Computed values

Calculations on BaSe3 [P-421m, #113] with r2SCAN yield a r2SCAN gap without the coupling of 1.35 eV. As measured, BaSe3 (P-421m) has a band gap of 1.6 eV (powder, optical absorption edge).

Calculations on Na6Ge2S7 [C2/c] with r2SCAN yield a r2SCAN gap without the coupling of 3.06 eV.

With r2SCAN, we obtain for K2PdI2Br2 [Pmm2, #25] a r2SCAN gap without the coupling of 0.99 eV.

With r2SCAN, we obtain for SrMoO3(HAsO4)·H2O [C2/c, #15] a r2SCAN gap without the coupling of 3.70 eV.

With r2SCAN, we obtain for CsLiS [P4/nmm, #129] a r2SCAN gap without the coupling of 2.85 eV.

With r2SCAN, we obtain for Mg3CdS4 [P-43m, #215] a r2SCAN gap without the coupling of 3.28 eV.

Calculations on Cs3Ca2PbF9 [P-3m1, #164] with r2SCAN yield a r2SCAN gap without the coupling of 5.81 eV.

Calculations on Al2TeO6 [P321, #150] with r2SCAN yield a r2SCAN gap without the coupling of 3.90 eV.

Calculations on CdSbAsO6 [P-31c, #163] with r2SCAN yield a r2SCAN gap without the coupling of 2.64 eV.

Calculations on Zn5TeSe4 [R3m, #160] with r2SCAN yield a r2SCAN gap without the coupling of 0.98 eV.

Calculations on C10H8Cl3NOS [P-1, #2] with r2SCAN yield a r2SCAN gap without the coupling of 3.42 eV.

Calculations on Pd2Se3 [Cmcm, #63] with r2SCAN yield a r2SCAN gap without the coupling of 0.32 eV.